With r2SCAN, we obtain for the (110) face of BPd5 (space group P21/c, no. 14) a surface energy of 1.6 J/m2.
Calculations on the (301) face of In2PbS4 (space group Pnma, no. 62) with r2SCAN+rVV10 yield a surface energy of 0.6 J/m2.
With Boltzmann equation in PET-MAD, on a structure that the potential relaxed and DFT didn't, with Ta's mass set to 50.9, we obtain for Mg2N3Ta (space group Cmc21, no. 36) (temperature: 300, mass of: Ta, mass: 50.9) a mean lattice thermal conductivity at 300 K by the Boltzmann equation in a learned potential, with one element's mass changed of 47.40 W/(m K), a lattice thermal conductivity in its best direction at 300 K by the Boltzmann equation in a learned potential, with one element's mass changed of 57.53 W/(m K), a lattice thermal conductivity in its worst direction at 300 K by the Boltzmann equation in a learned potential, with one element's mass changed of 39.28 W/(m K), a ratio of the best direction's lattice thermal conductivity to the worst's at 300 K by the Boltzmann equation in a learned potential, with one element's mass changed of 1.46, a mean lattice thermal conductivity with one isotope of each element at 300 K by the Boltzmann equation in a learned potential, with one element's mass changed of 50.01 W/(m K) and a mean width of the phonons, as a share of their frequency, at 300 K by the Boltzmann equation in a learned potential, with one element's mass changed of 0.53 %.
Calculations on LiAlTe2 (space group I-42d) with HSE06 (remark: without LO-TO splitting) yield a highest zone-center phonon frequency of 340 cm-1.
Calculations on Ba2CF2N2 (space group P-3m1, no. 164) with r2SCAN yield a net magnetic moment of 0.0 μB/atom.
With r2SCAN, we obtain for the (11-23) face of Mo4Nb (space group R-3m, no. 166) a surface energy of 3.3 J/m2.
With PBEsol, we obtain for fcc Ni a mean spin polarisation of a current that phonons alone scatter of 73 %, a largest spin polarisation along any direction of a current that phonons alone scatter of 73 %, a size of the mean spin polarisation of a current that phonons alone scatter of 73 % and a phonon-limited resistivity at 300 K along the best direction of 1.70 μΩ cm.
Calculations on SrB4O7 (space group Pmn21) with r2SCAN0 yield an electronic permittivity of 2.90, a lowest optical vibration at Γ of 103 cm⁻¹ and a highest vibration at Γ, with the longitudinal shift of 1394 cm⁻¹.
With phonons alone in r2SCAN, at 300 K, we obtain for MgNd6S8 (space group Fm-3m, no. 225) a mean free path of electrons at 300 K in r2SCAN of 8.6 nm.
Calculations on zinc-blende BP (space group F-43m) with r2SCAN yield a calculated band gap of 1.4 eV. In experiments on BP (F-43m), the band gap is 2.1 eV.
With r2SCAN, we obtain for high-temperature BLaO3 a formation energy of -3.3 eV/atom.
Calculations on Ca2YW2O8(AsO4) (space group I41/a) with r2SCAN+rVV10 yield a formation energy of -2.8 eV/atom.
Calculations on Ni3Sn2 (space group Pnma) with r2SCAN yield a shear modulus of 68 GPa and a Young's modulus of 178 GPa.
With r2SCAN, we obtain for GaO3Si (space group P43212, no. 96) a density of 3.54 g/cm³, an energy above competing phases of 157 meV/atom and a cohesive energy of 5.57 eV/atom.
With optB86b-vdW, we obtain for SiTe (space group P-3m1, no. 164) a formation energy of 0.1 eV/atom.
Calculations on the (110) face of B2CoNb (space group Pnma, no. 62) with r2SCAN yield a work function of 4.3 eV.
With r2SCAN, we obtain for CsErO2 (space group P63/mmc, no. 194) (remark: 4f moments left out) a net magnetic moment of 0.0 μB/atom.
Calculations on F6Ni2Sr (space group P-31m, no. 162) with r2SCAN+U yield a density of 4.24 g/cm³ and an energy above competing phases of 14 meV/atom.
Calculations on the (110) surface of MgSnSb2 (space group I-42d) with r2SCAN+rVV10 yield a surface energy of 0.6 J/m2.
Calculations on CaFe4Al8 (space group I4/mmm) with r2SCAN yield a volume of 15 Å³/atom.
Calculations on wolframite InO4Ta with r2SCAN yield a lattice thermal conductivity along a at 300 K by the Boltzmann equation in r2SCAN of 12.72 W/(m K), a lattice thermal conductivity along b at 300 K by the Boltzmann equation in r2SCAN of 9.54 W/(m K), a lattice thermal conductivity along c at 300 K by the Boltzmann equation in r2SCAN of 16.02 W/(m K), a free path beyond which half of the heat is carried at 300 K by the Boltzmann equation in r2SCAN of 48.8 nm, a mean lattice thermal conductivity with one isotope of each element at 300 K by the Boltzmann equation in r2SCAN of 12.77 W/(m K) and a share of the heat-carrying phonons' scattering that is by four-phonon collisions at 300 K by the Boltzmann equation in r2SCAN of 3.6 %.
Calculations on Ni3Sb4O6F6 (space group I-43m) with r2SCAN+U yield a net magnetic moment of 0.0 μB/atom.
Calculations on Ag3AsO4 (space group P-43n, no. 218) with r2SCAN yield a volume of 14 Å³/atom. Measurements on it find a volume of 14.31 Å³/atom (diffraction).
Calculations on rutile-type F2Fe with r2SCAN+U, from the elastic constants yield a longitudinal sound speed of a polycrystal of 6.02 km/s, a shear sound speed of a polycrystal of 2.84 km/s and a Debye temperature from the elastic constants of 401 K. In experiments on it, the Debye temperature is 298 K.
With r2SCAN, we obtain for the (001) face of tetragonal NiO6Sr2W a surface energy of 1.3 J/m2.
Calculations on Hg2Mg3Se5 (space group I-4m2, no. 119) (wavelength: 940, thickness: 600, diameter: 5, bias: 1.2, gap: HSE06, bands: hse06, shift: -0.13) with a photodiode's simulation (drift-diffusion from r2SCAN+rVV10 and HSE06, with an input set by hand) (remark: with an input set by hand) yield a photodiode bandwidth of 4.37 GHz, a quantum efficiency at 940 nm of 63 %, a bandwidth-efficiency product of 2.76 GHz and a saturation current density of 1531.4 A/cm².
With r2SCAN, we obtain for Ba2CdS3 (space group Pnma, no. 62) a volume of 28 Å³/atom. Measurements on it find a volume of 27.77 Å³/atom (diffraction).
Calculations on the (20-21) face of Fe3SiZr2 (space group P63/mmc, no. 194) with r2SCAN yield a surface energy of 2.4 J/m2.
Calculations on Bi3S6Sc (space group R-3, no. 148) with perturbation theory (r2SCAN) yield an electronic permittivity, as AMSET was given it of 9.3.
Calculations on OSe4Zn5 (space group I-4m2, no. 119) with r2SCAN yield a net magnetic moment of 0.0 μB/atom.
With r2SCAN+rVV10, we obtain for MgZn4Te5 (space group P3m1) a calculated band gap of 1.8 eV.
Calculations on GeSe4Zn2 (space group I-42m, no. 121) with Boltzmann equation in the hybrid HSE06 yield a share of the lattice thermal conductivity that is tunnelling between modes at 300 K by the Boltzmann equation in HSE06 of 1.14 %, a ratio of the best direction's lattice thermal conductivity to the worst's at 300 K by the Boltzmann equation in HSE06 of 1.66, a lattice thermal conductivity in its worst direction at 300 K by the Boltzmann equation in HSE06 of 5.44 W/(m K), a mean width of the phonons, as a share of their frequency, at 300 K by the Boltzmann equation in HSE06 of 1.00 % and a mean lattice thermal conductivity in HSE06 at 300 K of 6.6 W/(m K).